Computed values

We ran r²SCAN on Bi8SiF6 [C2/c] and found that its modulus of elasticity in shear is 7 GPa and its tensile modulus is 19 GPa. We ran r2SCAN, from the optical spectrum on Ca6Li2O11Sc4 [R3m] (wavelength: 555, thickness: 200) and found that its Drude plasma frequency is 1.93 eV. When Ag2Mo9Se11Tl2 [C2/c] is calculated with HSE, the magnetic moment is 0.00 μB/atom. When As2Cd2Mg [P4_2/nmc] is calculated with r2SCAN+rVV10, the heat of formation is -0.36 eV atom⁻¹. When a (001)-oriented surface of BeKO9P3 [P2_12_12_1] is calculated with r2SCAN+rVV10, the VBM depth below vacuum is 8.07 eV. When Mg2O3Zn [Imm2] (temperature: 300) is calculated with Boltzmann equation in PET-MAD, on a structure that the potential relaxed and DFT didn't, the mean LTC at 300 K (phonon Boltzmann equation, machine-learned force field) is 33.41 W m-1 K-1, the κL along the highest-κL direction (BTE, MLIP, 300 K) is 42.36 W m-1 K-1, the lowest directional lattice thermal conductivity at 300 K from the Boltzmann transport equation with a machine-learning interatomic potential is 28.38 W m-1 K-1, the MLIP-based Boltzmann-transport lattice thermal conductivity anisotropy (highest/lowest direction) at 300 K is 1.49, the MLIP-BTE average κ_lat at 300 K with no isotope scattering is 35.92 W m-1 K-1 and the MLIP-predicted mean relative line width of the phonon modes at 300 K from the Peierls-Boltzmann equation is 0.67 %. When BeNiSi [F-43m] is calculated with r²SCAN, the V/N is 11.8 Å3/atom. When Al4N8Si3 [R3m] is calculated with HSE, the magnetic moment is 0.00 μB/atom. We ran HSE on Mo2AsTe4 [P-3m1] and found that its calculated min. direct gap is 1.42 eV. When AsCaLiMgTe [P3m1] is calculated with r2SCAN with the gap of HSE06, with independent particles, the maximum principal index of refraction at λ = 532 nm is 2.96. When a (11-23)-oriented surface of B2Ir3 [R-3c] is calculated with r²SCAN, the surface energy per unit area is 1.88 J/m2. When O6PbSi2 [P-31m] (bands: hse06, direction: fastest, kelvin: 300, field: 100, length: 50, height: 1.2) is calculated with ensemble Monte Carlo (on r2SCAN's valleys corrected by HSE06, with an input set by hand) (remark: with an input chosen by hand), the Monte Carlo electron mobility along the field is 330 cm²/(V s). We ran HSE on low-temperature 2H-BaMnO3 and found that its V/N is 13.8 Å3/atom. Experiment gives it a volume of 13.46 Å³/atom (diffraction). We ran r²SCAN on GeMgN2 [Pca2_1] and found that its V/N is 11.7 Å3/atom. When AuO4PRb2 [Cc] is calculated with r²SCAN, the V/N is 20.6 Å3/atom. When orpiment (As2S3) [P21/c] (temperature: 600, bands: hse06, doping: 21) is calculated with Boltzmann transport at a constant relaxation time (r2SCAN's bands fitted to HSE06's, with spin-orbit coupling), the thermoelectric power for 10²¹ electrons/cm³ at 600 K assuming a constant relaxation time is -123 μV/K, the inertial (conductivity) effective mass at 10²¹ electrons/cm³ and 600 K is 2.00 mₑ, the electron complexity factor at 600 K and n = 10²¹ cm⁻³ is 1.3, the maximum n-type power factor at 600 K (τ = 10 fs) is 23.7 μW/(cm K²), the n-type PF_max (best axis, 600 K, τ = 10 fs) is 25.4 μW/(cm K²) and the ratio of the maximum n-type power factor along the best axis to the worst-axis power factor at the same carrier concentration and 600 K is 1.2.